* CrSrSi2O7 (space group Cmcm, #63): r2SCAN magnetic moment 0.00 μB/atom
* Mn2Fe3Ni5 (space group P2/m): PBE magnetic moment 1.81 μB/atom
* RuVBa2O6 (space group P4/mmm, #123), sheared by +3.6% between the [100] and [001] axes: HSE06 (remark: doubtful) magnetic moment 0.11 μB/atom
* Pt3RhO8 (space group P2/m, #10): vdW-DF2 magnetic moment 0.08 μB/atom
* L12 MnPt3 (space group Pm-3m), at 6 GPa: PBE magnetic moment 1.05 μB/atom [measured: MnPt3 (Cu3Au type, Pm-3m) at ambient pressure: saturation moment per atom = 1.01 μB (0 K, ordered state)]
* MnSb (space group Cmcm): PBEsol magnetic moment 0.00 μB/atom [measured: MnSb (P63/mmc): saturation moment per atom = 1.75 μB (0 K)]
* In2EuAs2 (space group P6_3/mmc, #194): PBE+D3(BJ)+U magnetic moment 1.40 μB/atom [measured: saturation moment per atom = 1.38 μB (single crystal, in a saturating field, 2 K, magnetization isotherm)]
* TiVO4 (space group Pnc2), -1% uniaxial strain along [001]: r2SCAN magnetic moment 0.17 μB/atom
* NdIr3B2 (space group P6/mmm): LDA magnetic moment 0.55 μB/atom
* Ni2FeMn (space group Cmmm, #65): revTPSS magnetic moment 0.00 μB/atom
* KLaRu2O6 (space group Imm2): PBEsol magnetic moment 0.32 μB/atom
* VZrP2Cl2, sheet, fixed ZrVAs2Cl2 cell: LDA magnetic moment 0.15 μB/atom